Computed values

When MgHg2ZnTe4 (space group Pmm2) is calculated with B3LYP, the calculated E_gap is 1.4 eV.
When wurtzite-stannite Cu2CdGeS4 (space group Pmn21) (-0.5% biaxial strain in the (010) plane) is calculated with hybrid DFT (HSE06), the calculated E_gap is 1.8 eV. Experiment gives unstrained Cu2CdGeS4 (orthorhombic, Pmn21) a band gap of 2.05 eV.
We ran HSEsol on VGeO4 (space group I4_1md) and found that its calculated E_gap is 2.7 eV.
We ran vdW-DF3-opt2 on 1T-niobium ditelluride and found that its calculated E_gap is 0.0 eV. When NbTe2 (C2/m) is measured, the band gap is 0 eV (a metal, no gap).
When carbon diselenide (space group P4_2/mnm) (P = 2 GPa) is calculated with rVV10, the calculated E_gap is 1.3 eV.
When RbKMg2BiSb (space group Aem2) is calculated with DFT (PBEsol), the calculated E_gap is 0.8 eV.
We ran HISS on Nb2Se3 (space group P2_1/m) (applied [001]–[010] shear of +1.5%) and found that its calculated E_gap is 0.0 eV. In the lab, unstrained Nb2Se3 (P21/m) shows a band gap of 0 eV (a metal, no gap).
We ran DFT (PBEsol) on Cd5SnS5Se (space group P3m1) (using the Pb5SnS5Se cell parameters) and found that its calculated E_gap is 0.2 eV.
We ran HISS on Pd3TaTeSe7 (space group Pm) (on the lattice of Pt3TaTeSe7) and found that its calculated E_gap is 0.0 eV.
When SbAs3Se6 (space group P2_1/m) (+0.8% uniaxial deformation along [100]) is calculated with HLE17, the calculated E_gap is 0.8 eV.
We ran DFT (LDA) on Ag4Ga4SeSTe6 (space group Pm) and found that its calculated E_gap is 0.0 eV.
We ran GW (G0W0@HSE06) on BaCaAg2As2 (space group P-3m1) (-0.75% uniaxial deformation along [11-20]) and found that its calculated E_gap is 0.5 eV.
When C7H10O5 (space group P1) is calculated with revPBE0, the calculated E_gap is 7.5 eV.
We ran hybrid DFT (HSE06) on Ta3Ru3AgAl (space group Pmm2) (on the lattice of Mo3Ru3AgAl) and found that its calculated E_gap is 0.0 eV.
We ran optPBE-vdW on Ti2ScN (space group R3m) and found that its calculated E_gap is 0.0 eV.
When hexaiodobenzene (space group P2_1/c) (under biaxial strain of -2.25% in the (001) plane) is calculated with r2SCAN+D3(BJ), the calculated E_gap is 1.2 eV.
When TiRh7 (space group Fm-3m) (under biaxial strain of -2% in the (110) plane) is calculated with MS-B86bl, the calculated E_gap is 0.0 eV.
We ran DD-r2SCANH on La4PtO8 (space group Cmmm) (using the La4NiO8 cell parameters) and found that its calculated E_gap is 3.4 eV.
When Ga3AlTeSe3 (space group P3m1) is calculated with SCAN+rVV10, the calculated E_gap is 0.9 eV.
When La2Cu2Au3 (space group C2/m) is calculated with DFT (LDA), the calculated E_gap is 0.0 eV.
When Zr6Mo (space group R-3) is calculated with DFT (PBEsol), the calculated E_gap is 0.0 eV.
When alpha-strontium metasilicate (+1.2% uniaxial deformation along [010]) is calculated with hybrid DFT (HSE06), the calculated E_gap is 6.4 eV.
When Sr3Ta2TiO9 (space group P-3m1) (-1.6% uniaxial strain along [11-20]) is calculated with DFT (LDA), the calculated E_gap is 0.0 eV.
When Ba5SnS6 (space group C2/m) (-1.5% biaxial strain in the (100) plane) is calculated with hybrid DFT (HSE06), the calculated E_gap is 2.5 eV.